Simulation summary

Formula & Space group & System & expt. & Method & Remark & Cell volume per atom [Å^3/atom] \\
\hline
Al$_{3}$AsInSb$_{3}$ & Cm, #8 & - & - & PBEsol & - & 28.7 \\
Cd$_{2}$InKSe$_{2}$Te$_{2}$ & Fmm2, #42 & - & - & MS1 & - & 34.9 \\
AlSb & F-43m, #216 & - & volume = 28.86 Å³/atom (diffraction) & PBEsol & - & 29.3 \\
CdS$_{2}$SeZn$_{2}$ & C222, #21 & (001)-plane biaxial strain: +1% & - & HISS & - & 20.3 \\
InPd$_{3}$ & Pm-3m, #221 & - & - & PBEsol & - & 15.6 \\
Ni6In2N & Fm-3m & - & - & HSE06 & - & 11.9 \\
F$_{6}$Li$_{2}$NaZn & I4/m, #87 & - & - & r2SCAN & - & 12.0 \\
LaPd$_{2}$Sc & P4/mmm, #123 & - & - & r²SCAN+SOC & - & 20.9 \\
IrOPY & P4/nmm, #129 & - & - & SevenNet-l3i5 (machine-learned potential) & - & 15.6 \\
ScNaF$_{4}$ & P4/mmm & - & ScNaF4 (P31): volume = 12.50 Å³/atom (293 K, diffraction) & WC & - & 11.5 \\
h-MgO & P63/mmc & -0.75% biaxial strain in the (11-20) plane & unstrained MgO (Fm-3m): volume = 9.34 Å³/atom (296 K, diffraction) & HSE06 & - & 10.9 \\
Zr6Ti4ZnAg & I4/mmm & - & - & r²SCAN+rVV10 & - & 19.8 \\
NbRuSi$_{2}$ & P4/nmm, #129 & - & - & HSE12s & - & 14.7 \\
As$_{2}$Cd & I4$_{1}$22, #98 & - & - & HSE06 & - & 25.5 \\
Mg2SeTe & P3m1 & -1% biaxial strain in the (0001) plane & - & r2SCAN & - & 29.4 \\
CN$_{2}$Ni & R-3m, #166 & (0001)-plane biaxial strain: -3% & unstrained CN2Ni (P63/mmc): volume = 9.98 Å³/atom (293 K, diffraction) & HSE06 & - & 9.6 \\
Na$_{2}$NiSnTe$_{4}$ & I-4, #82 & - & - & AM05+U & - & 30.2 \\
MgS$_{2}$TeZn$_{2}$ & Imm2, #44 & - & - & r2SCAN & - & 23.5 \\
Ba$_{2}$CaO$_{8}$V$_{2}$ & R-3m, #166 & - & - & PET-OMat-S+D3(BJ) (machine-learned potential) & - & 15.4 \\
F$_{2}$Sr & P-62m, #189 & - & F2Sr (Fm-3m): volume = 15.54 Å³/atom (diffraction) & PET-OMAD-S (machine-learned potential) & - & 14.3 \\
half-Heusler PdSbY & - & (001)-plane biaxial strain: -1.2% & - & SevenNet-l3i5 (machine-learned potential) & - & 23.9 \\
MgO$_{6}$V$_{2}$ & Amm2, #38 & - & MgO6V2 (C2/m): volume = 11.28 Å³/atom (diffraction) & MACE-MPA-0 (machine-learned potential) & - & 15.8 \\
Al$_{3}$As$_{2}$Sb & Imm2, #44 & (010)-plane biaxial strain: +4.5% & - & PET-OMat-S (machine-learned potential) & - & 27.4 \\
SnGe12Si3 & P3m1 & - & - & r2SCAN & - & 22.9 \\
Ag$_{4}$CaP$_{2}$ & R-3m, #166 & - & - & LDA & - & 17.6 \\
NiAs-type IrSn & P63/mmc & - & volume = 19.05 Å³/atom (diffraction) & PET-OMat-S (machine-learned potential) & - & 19.9 \\
C15 Cr$_{2}$Ta & - & (111)-plane biaxial strain: +0.75% & unstrained Cr2Ta (P63/mmc): volume = 14.11 Å³/atom (diffraction) & PBEsol & - & 13.5 \\
AlMg$_{2}$Pd$_{2}$ & Immm, #71 & uniaxial strain ∥ [001]: +1.5% & - & PBEsol & - & 17.3 \\
L10 PtV & - & (100)-plane biaxial strain: +3% & unstrained PtV (P4/mmm): volume = 14.08 Å³/atom (diffraction) & SCAN & - & 14.3 \\
Rb5AgO2Te & P4/mmm & - & - & PBEsol & - & 33.2 \\
CrFe$_{4}$Ni & F-43m, #216 & - & - & PBEsol & doubtful & 11.1 \\
LaN$_{2}$Sc & Cmmm, #65 & - & - & PET-OMAD-S (machine-learned potential) & - & 14.8 \\